DFT results

Crystal & Symmetry & Case & Method & Remark & Result & observed \\
\hline
CaLa₂Zn & P4/mmm & under biaxial strain of -1.6% in the (100) plane & r²SCAN+SOC & doubtful & ⟨vF⟩ 2.530 10⁵ m/s & - \\
TaIr₅ & Cmmm & under biaxial strain of +1.5% in the (001) plane & DFT (PBEsol) & - & lowest ω_opt(Γ) (< 0 if imaginary) 107.6 1/cm & - \\
YRuGa & P-6m2 & - & DFT-LDA & - & D(E) averaged from about 0.2 eV below to about 0.2 eV above EF 0.677 states/eV per atom; ⟨vF⟩ 4.741 10⁵ m/s & - \\
ordered Al₀.₂₅Ga₀.₇₅N & I-42m & - & HSE06 hybrid DFT & - & theoretical energy band gap 3.62 eV & Al0.25Ga0.75N (alloy, P63mc): band gap 3.95 eV (film, 106 nm, 300 K, spectroscopic ellipsometry) \\
Ti₃C₂ & R3m & - & HSE06 hybrid DFT & - & theoretical energy band gap 0.00 eV & - \\
Tl2PdHgCl6 & C2/m & - & PBEsol0 & - & theoretical energy band gap 3.57 eV & - \\
zinc-blende ZnO & - & uniaxially strained by -1.6% along [110] & HSE06 hybrid DFT & - & theoretical energy band gap 2.35 eV & unstrained ZnO (zinc blende, F-43m): band gap 3.27 eV \\
Au₂In₂SnSb & R3m & - & DFT (PBEsol) & - & elastic constant C33 89.29 GPa; elastic constant C44 11.06 GPa; direction-averaged Drude plasma frequency 5.753 eV; ab-plane unscreened plasma frequency 5.835 eV; c-axis Drude plasma frequency 5.586 eV; product of resistivity and electron mean free path, averaged over directions 14.46 10⁻¹⁶ Ω m² & - \\